Calculated properties

We ran SCAN on orthorhombic GeTiO4 (Cmmm) and found that its calculated electronic band gap is 1.60 eV.
We ran DFT (PBEsol) on rhombohedral ScBi2AlO6 (R3) and found that its atomic volume is 12.2 Å³ per atom.
We ran PET-OMat-S (machine-learned potential) on monoclinic GaB4P5 (Cm) (under biaxial strain of +2.4% in the (001) plane, other dimensions fixed) and found that its E(ε) − E(0) is 14.72 meV per atom and its avg. in-plane stress (+ = tension) is 7.090 GPa.
We ran DFT (PBEsol) on CrFe2 (Fmmm) (remark: not the ground state) and found that its atomic volume is 10.9 Å³ per atom.
When KSrFe4As4 (C2/m) is calculated with DFT (PBE), the atomic volume is 19.1 Å³ per atom.
We ran PET-OMat-S (machine-learned potential) on Ti2AlN3 (P-3m1) and found that its atomic volume is 9.3 Å³ per atom.
We ran SevenNet-l3i5 (machine-learned potential) on rutile (TiO2) (at 4.5 GPa) and found that its atomic volume is 10.5 Å³ per atom. In the lab, TiO2 (P42/mnm) at ambient pressure shows a volume of 10.39 Å³/atom (diffraction).
When WHfSi2O8 (Imm2) (+2% biaxial strain in the (001) plane, other dimensions held) is calculated with HSE06@PBE, the calculated E_g (direct) is 1.444 eV.
When Fe2PtNi (Pmmm) (-0.8% biaxial strain in the (010) plane) is calculated with LAK, the density of electronic states g(E) within roughly 0.2 eV on either side of the Fermi level is 0.526 states/eV per atom, the mean Fermi speed is 5.096 10⁵ m/s, the spin polarization near the Fermi level is -52.58 % and the maximum spin magnetic moment on a single atom is 3.081 μ_B.
We ran WC on CsMgF3 (Pm-3m) (+3% uniaxial strain along [111], other dimensions held) and found that its calculated electronic band gap is 6.64 eV.
We ran HSE06@PBE on chalcopyrite ZnGeP2 (+1.5% [001] uniaxial strain, lateral dimensions fixed) and found that its calculated E_g (direct) is 2.168 eV. Experiment gives unstrained ZnGeP2 (I-42d) a smallest direct gap of 2.34 eV (300 K, reflectance spectra).
We ran DFT (PBEsol) on trigonal TaWC (P3m1) and found that its density of electronic states g(E) within roughly 0.2 eV on either side of the Fermi level is 0.325 states/eV per atom, its mean Fermi speed is 6.763 10⁵ m/s, its G_Hill is 174.7 GPa, its Young's modulus (Voigt–Reuss–Hill average) is 439.3 GPa, its C11 is 544.9 GPa and its C12 is 147.7 GPa.
We ran HSE06@PBE on a sheet of Ga4SeS3 (+0.8% uniaxial strain in its plane, at right angles to a shortest lattice vector) (remark: doubtful) and found that its ionization potential is 6.60 eV.
We ran RPBE+D3 on trigonal ordered In0.125Ga0.875Se (P3m1) (under +3.6% shear between [1-100] and [0001]) and found that its electron effective mass m* is 0.13 m0.
We ran DFT (PBE) on YFeCu (Imma) and found that its density of electronic states g(E) within roughly 0.2 eV on either side of the Fermi level is 1.162 states/eV per atom, its spin polarization near the Fermi level is -51.61 % and its maximum spin magnetic moment on a single atom is 1.781 μ_B.
When hexagonal MoNbN2 (P-6m2) is calculated with DFT (PBEsol), the ρ is 8.880 g/cm^3, the nearest-neighbor distance averaged over all atoms is 2.165 Å, the length of lattice vector a is 2.933 Å, the cell length c is 5.445 Å and the ⟨d_NN⟩ (Mo site, 6-fold coordination) is 2.157 Å.